Calculated properties

monoclinic Hf3ZrCrFeAl6 (Pm)
functional: PBEsol+DMFT at 600 K with a fixed double counting, paramagnetic
paramagnet's gap by DMFT: 0.0 eV
instantaneous local moment by DMFT: 3.13 μB
lasting local moment by DMFT: 2.60 μB

tetragonal CeMnCl6 (P4_2nm)
functional: r2SCAN+U
calculated least direct gap: 1.09 eV

monoclinic Fe3N3H2 (Cm)
functional: DFT-r2SCAN
density: 4.33 g/cm³
energy above competing phases: 140 meV/atom
cohesive energy: 4.19 eV/atom
states at Fermi level: 0.09 per eV per atom

monoclinic Ca2Mn3O8 (C2/m)
functional: r2SCAN+U
bulk modulus: 144 GPa
measured: bulk modulus 136.8 GPa (monoclinic layered, 290 K, high-pressure neutron powder diffraction)

trigonal AgBiTeSe (P3m1)
functional: r2SCAN+rVV10
volume: 29.9 Å³ per atom

orthorhombic Ta2MoN (Pmn2_1)
functional: DFT-r2SCAN
density: 14.03 g/cm³
energy above competing phases: 100 meV/atom
cohesive energy: 7.28 eV/atom
states at Fermi level: 0.45 per eV per atom

monoclinic ZnTi5N6 (C2/m)
functional: DFT-r2SCAN
volume: 9.5 Å³ per atom

tetragonal Ga3Ge2 (I4/mmm)
functional: DFT-r2SCAN
density: 5.72 g/cm³
energy above competing phases: 231 meV/atom
cohesive energy: 3.02 eV/atom
states at Fermi level: 0.33 per eV per atom

orthorhombic Cr2MoO6 (Pbcn)
functional: DFT-r2SCAN
largest atomic moment: 2.22 μB
magnetisation: 0.00 T
lead of parallel spins over the best other order: -16 meV per magnetic atom

tetragonal SrTiO2 (P4mm)
functional: r2SCAN+U
formation energy: -2.84 eV per atom

rhombohedral Al4Mo6O15 (R-3c)
functional: the RPA on the spins' coupling (on r2SCAN+U's orbitals)
lead of parallel spins by the RPA: -793 meV per magnetic atom

trigonal Na3Sc2TiSe6 (P-3m1)
functional: DFT-r2SCAN
shear modulus: 32 GPa
Young's modulus: 78 GPa

rhombohedral Rh(NO2)3 (R-3)
functional: DFT-r2SCAN
density: 3.49 g/cm³
energy above competing phases: 38 meV/atom
cohesive energy: 4.02 eV/atom

full-Heusler Li2TlBi
functional: r2SCAN+rVV10
volume: 22.4 Å³ per atom

orthorhombic TiO(CO3) (P2_12_12_1)
functional: r2SCAN+rVV10
calculated band gap: 2.57 eV

InAlSnO5 (Pnnm)
functional: r2SCAN+rVV10
magnetic moment: 0.00 μB per atom